Computed values

PET-OMat-S (machine-learned potential) predicts that GeAs₂S₂Te₂ in I4̄m2, no. 119 (remark: without LO-TO splitting) has a top zone-centre optical mode of 235 cm^-1.

SevenNet-0 (machine-learned potential) predicts that BaMgFeH₆ in F4̄3m, no. 216 (remark: without LO-TO splitting) has a top zone-centre optical mode of 1719 cm^-1.

LDA predicts that Sn₄S₅Se₃ in P3m1, no. 156 (remark: without LO-TO splitting) has a top zone-centre optical mode of 340 cm^-1.

PET-OMat-S (machine-learned potential) gives CsRbH₂ in P4/mmm, no. 123 (remark: without LO-TO splitting) a top zone-centre optical mode of 689 cm^-1.

LDA gives 3R-MoSe₂ ((0001) in-plane biaxial strain of -3%, no out-of-plane cell relaxation) (remark: without LO-TO splitting) a top zone-centre optical mode of 360 cm^-1. Experimentally, MoSe2 (bilayer, P63/mmc) has a highest zone-centre phonon of 354 cm⁻¹ (few layers, 2 layers, 4 K, near-resonant Raman).

PBE+D3(BJ) gives YNbSe₄ in P6̄m2, no. 187 (remark: without LO-TO splitting) a top zone-centre optical mode of 256 cm^-1.

PET-MAD-S 1.6 (machine-learned potential) predicts that B2 YRh in Pm-3m (remark: without LO-TO splitting) has a top zone-centre optical mode of 151 cm^-1.

LDA gives 1T-TaSe₂ in P3̄m1, no. 164 (remark: without LO-TO splitting) a top zone-centre optical mode of 269 cm^-1.